Simulation summary

In the lab, La3Sn7 (Cmmm) shows a volume of 28.15 Å³/atom (293 K, diffraction). When La3Sn7 (Cmmm) is calculated with GGA-PBEsol, the atomic volume is 27.4 Å³/atom. Measurements on unstrained BaTiO3 (R3m) find a volume of 12.83 Å³/atom (diffraction). When rhombohedral barium titanium oxide (-0.5% axial strain in the [0001] direction) is calculated with GGA-PBE, the atomic volume is 13.5 Å³/atom. As measured, K4ZnBi2 (C2221) has a volume of 40.82 Å³/atom (293 K, diffraction). When K4ZnBi2 (C2221) is calculated with GGA-PBEsol, the atomic volume is 39.6 Å³/atom. When In3P2As (Cm) (Cm order with 44% unlike pairs) is calculated with PBEsol+D3, the atomic volume is 26.3 Å³/atom. Experiment gives Ni3Mn (Pm-3m) a volume of 11.60 Å³/atom (diffraction). When Cu3Au-type Ni3Mn is calculated with GGA-PBEsol, the atomic volume is 10.8 Å³/atom. We ran DFT-LDA on YLuAl2O6 (P-3m1) and found that its atomic volume is 11.2 Å³/atom. When ordered InSe0.25S0.75 (P1) (-0.75% biaxial strain parallel to (001)) is calculated with PBE+D3(BJ), the atomic volume is 23.6 Å³/atom. As measured, Se (P3121) has a volume of 27.10 Å³/atom (diffraction). When elemental selenium (P3121) is calculated with PBE+D3, the atomic volume is 25.9 Å³/atom. When Pt4CuAl10 (I4/mmm) (-1.2% axial strain in the [110] direction) is calculated with SevenNet-l3i5 (machine-learned potential), the atomic volume is 17.2 Å³/atom. As measured, unstrained MgTi2O5 (Cmcm) has a volume of 11.37 Å³/atom (diffraction). When karrooite (magnesium dititanate) (+1.5% biaxial strain parallel to (001)) is calculated with PET-MAD-S 1.6+D3(BJ) (machine-learned potential), the atomic volume is 11.5 Å³/atom. We ran GGA-PBEsol on ZrNb5CN5 (P3m1) (+1% axial strain in the [11-20] direction) and found that its atomic volume is 10.8 Å³/atom. We ran r²SCAN on Ba2RuNbO6 (P4/mmm) (+3% uniaxial strain along [110]) and found that its atomic volume is 13.6 Å³/atom. When PbSiSb2 (R3m) is calculated with PET-OMAD-S (machine-learned potential), the atomic volume is 30.9 Å³/atom. Experiment gives unstrained Te (P3121) a volume of 33.94 Å³/atom (diffraction). We ran PBE+D3+SOC on tellurium-I (+1% biaxial strain parallel to (0001)) and found that its atomic volume is 34.3 Å³/atom. We ran GGA-PBEsol on ordered Hg0.25Zn0.75Te (P3m1) (+1.5% biaxial strain parallel to (11-20)) and found that its atomic volume is 30.1 Å³/atom. When ordered Sn0.5Ge0.5Se (R-3m) is calculated with GGA-PBE, the atomic volume is 25.4 Å³/atom. In the lab, Sc3BSn (Pm-3m) shows a volume of 19.10 Å³/atom (diffraction). When Sc3BSn (Pm-3m) is calculated with PET-OMat-S (machine-learned potential), the atomic volume is 20.2 Å³/atom. In the lab, W (Im-3m) shows a volume of 15.85 Å³/atom (diffraction). We ran r²SCAN on bcc wolfram and found that its atomic volume is 16.0 Å³/atom. We ran DFT-LDA on TiWSi2 (Pmm2) and found that its atomic volume is 14.1 Å³/atom. In experiments on MgGeO3 (C2/c), the volume is 10.88 Å³/atom (293 K, diffraction). When MgGeO3 (C2/m) is calculated with rigid-ion Morse (force field), the atomic volume is 11.1 Å³/atom. We ran GGA-PBEsol on InGa2P3 (P3m1) and found that its atomic volume is 21.9 Å³/atom. Measurements on TlI (Cmcm) find a volume of 38.86 Å³/atom (diffraction). When orthorhombic thallous iodide is calculated with r2SCAN+rVV10, the atomic volume is 38.5 Å³/atom. When TaVSe5 (I4mm) (P = 1 GPa) is calculated with CHGNet 0.3.0 (machine-learned potential), the atomic volume is 37.4 Å³/atom. As measured, AlAs (F-43m) has a volume of 22.67 Å³/atom (diffraction). When rock-salt aluminium arsenide is calculated with GFN1-xTB (tight binding), the atomic volume is 16.6 Å³/atom.